How well do first-principles methods describe Tl2Mo9S11 (R-3)?

### Volume
| source | value | notes |
|---|---|---|
| DFT-r2SCAN | 20.56 Å³/atom | calculated |
| lab | 20.09 Å³/atom | diffraction |